At the r2SCAN+rVV10 level, NiGeO₃ (R3̄) shows a net spin moment of 0.40 μB/atom.
At the PBEsol level, palladium nickel rhodium oxide (PdNi₂RhO₆) (R3) (remark: doubtful: the cell isn't fully relaxed) shows a net spin moment of 0.29 μB/atom.
At the PBEsol level, SrNi2ZnF8 (Cmmm) shows a net spin moment of 0.33 μB/atom.
At the LDA level, manganese aluminum gallium germanide (Mn₂AlGaGe₂) (Imma) shows a net spin moment of 0.47 μB/atom.
According to PBEsol+SOC, UBiTe (P4/nmm) has a net spin moment of 0.74 μB/atom. When UBiTe (P4/nmm) is measured, the saturation moment per atom is 0.7333 μB (single crystal, along c, 2 K, VSM magnetisation against field).
According to r2SCAN, intermetallic ScTa₂VRu₄ (P4/mmm) has a net spin moment of 0.23 μB/atom.
According to r2SCAN, a (10-10) film of intermetallic Mg₂Eu (~11 Å thick) has a net spin moment of 2.53 μB/atom.
According to PBEsol+SOC, cesium potassium nickel chloride (CsKNiCl₅) (Imm2) has a net spin moment of 0.12 μB/atom.
At the HSEsol level, the (010) surface of Co2Hf3Ge4 (C2/m) (6.0 Å film) shows a net spin moment of 0.33 μB/atom.
According to PBEsol+SOC, a (100)-oriented surface of copper iron tin sulfide (Cu₂FeSnS₄) (I4̄2m) (8.1 Å thick) (remark: not the ground state) has a net spin moment of 0.49 μB/atom.
At the HSE12s level, manganese platinum silicide (MnPt₇Si₂) (I4/mmm) (remark: not the ground state) shows a net spin moment of 0.48 μB/atom.
At the PBEsol+SOC level, face-centered cubic Co shows a net spin moment of 1.62 μB/atom. Measurements on it find a saturation moment per atom of 1.7 μB (fcc, approximate value).
According to PBEsol, a (10-10) film of Sc2Co3Al (about 9 Å thick (on the ordered crystal's own axes), with Fe for the outermost Co) has a net spin moment of 0.27 μB/atom.
According to HSE06, manganese cobalt silicide (Mn₃CoSi) (P2₁3) has a net spin moment of 2.40 μB/atom.
At the PBEsol level, gadolinium iron boride (GdFe₂B₂) (I4/mmm) shows a net spin moment of 1.63 μB/atom.
According to r2SCAN, the (10-10) surface of HfMn2 (P63/mmc) (8.4 Å film) (remark: doubtful) has a net spin moment of 1.12 μB/atom.
According to PBEsol, the intermetallic RuRh₂Co(112̄0) surface (R3̄m) (7.9 Å thick) has a net spin moment of 0.45 μB/atom.
According to r2SCAN, samarium iron oxide (SmFeO₃) (Pnma) (remark: doubtful: the cells may differ in a second way, such as a distortion that only some of them made, so their differences needn't come from the stated change) has a net spin moment of 2.00 μB/atom. As measured, SmFeO3 (Pnma) has a saturation moment per atom of 0.0082 μB (orthoferrite, in a saturating field, weak ferromagnetic moment of canted antiferromagnet).
According to OFR2, intermetallic Fe₃CoSn₄ (Im3̄m) (remark: not the ground state) has a net spin moment of 0.32 μB/atom.
According to r2SCAN, the Rb₂OsCl₄Br₂(100) surface (I4/mmm) (10.7 Å thick) has a net spin moment of 0.22 μB/atom.
At the HISS level, the (101) surface of Nb5Cr4Al (P4/mmm) (12.2 Å film) shows a net spin moment of 0.50 μB/atom.
According to PBEsol, the intermetallic FeIr₃Zn₂(010) surface (Cmmm) (12.7 Å thick) has a net spin moment of 0.61 μB/atom.
At the HSE06+D3(BJ) level, a sheet of VSn2Se6 (C2/m) (2 layers) shows a net spin moment of 0.11 μB/atom.
According to PBEsol, the ErPdAsP(100) surface (P4/nmm) (3.9 Å thick) has a net spin moment of 0.63 μB/atom.